Computed values

HgKSb in P6<sub>3</sub>/mmc, Mössbauer signal from 121Sb nuclei
functional: r2SCAN+rVV10
isomer shift at Sb nuclei (InSb standard): 0.20 mm/s
e²qQ for Sb: 14.55 mm/s
electric field gradient V<sub>zz</sub> at Sb: -33.2 ×10²¹ V/m²
Sb-site field-gradient asymmetry parameter: 0.00

PdCoY<sub>2</sub> in P4/mmm
functional: DFT (r2SCAN)
number of 4d electrons per yttrium atom in filled states: 2.1
barycentre of the filled part of the Y 4d band referenced to the Fermi energy: -2.08 eV
number of 3d electrons per cobalt atom in filled states: 7.8
barycentre of the filled part of the Co 3d band referenced to the Fermi energy: -1.92 eV
number of 4d electrons per palladium atom in filled states: 9.3
barycentre of the filled part of the Pd 4d band referenced to the Fermi energy: -3.47 eV

Pb2EuAtF5 in P4/nmm
functional: DFT (r2SCAN)
atomic volume: 20 A^3/atom

Co<sub>9</sub>Nb<sub>2</sub>Sc in R-3m
functional: r2SCAN + SOC
anisotropy constant K: 3.64 MJ/m³
E<sub>MAE</sub>: 0.39 meV per magnetic atom
anisotropy field: 8.5 T
hardness parameter κ: 2.00
upper bound on (BH)_max: 228 kJ/m³
spin-only magnetisation: 1.07 T

C6H12Cl2CuN4O4 in P21/c
functional: r2SCAN+rVV10
atomic volume: 10 A^3/atom
experiment: volume 10.05 Å³/atom (100 K, diffraction)

TaMn4Ga in F-43m
functional: DFT (r2SCAN)
magnitude of m<sub>s</sub>(Mn) with SOC: 2.30 μB

PtNi<sub>3</sub>Ge<sub>4</sub> in Pm
functional: DFT (r2SCAN)
ΔE<sub>f</sub>: -0.3 eV/atom

TaNbP in Pnma
functional: DFT (r2SCAN)
calculated band-gap energy: 0.0 eV